Compound  Symmetry  Case  Theory  Computed bandgap [eV]  experimental value
InScSe3  P3m1, no. 156  -  HSE  1.81  -
Al3Ni3Zr2Hf(010) surface  Amm2, no. 38  slab thickness = 11.8 Å  GGA-PBEsol  0.00  -
ZrHf3SSe7  Cm, no. 8  2D form, number of layers: 1  PW91  0.38  -
ZrCe3O8  Pm-3m, no. 221  -  GGA-PBE  1.99  -
ordered Mg0.5Zn0.5O  P4/mmm, no. 123  -  HSE  3.46  Mg0.5Zn0.5O (alloy): band gap = 4.5 eV (film, metastable solid solution)
VNbTa2Ti2Si12  C2, no. 5  -  r²SCAN  0.00  -
CuPt-ordered Ga0.5Al0.5As(11-20) surface  -  slab thickness = 10.0 Å  rSCAN  1.04  -
SnPb2Se3(11-20) surface  P-3m1, no. 164  slab thickness = 8.5 Å  HSE  1.26  SnPb2Se3 (alloy, Fm-3m): band gap = 0.1 eV (film, doped, 2 K, infrared Landau-level magneto-spectroscopy)
NaLiS  F-43m, no. 216  -  PBE0@PBE  4.76  -
WMoS3Se  Cm  -  HSE06@PBE  1.45  -
AuAlNb6  Pm-3, no. 200  -  SCAN  0.00  -
InLuO3(0001) surface  R-3, no. 148  slab thickness = 9.8 Å  HSE06@PBE  3.68  -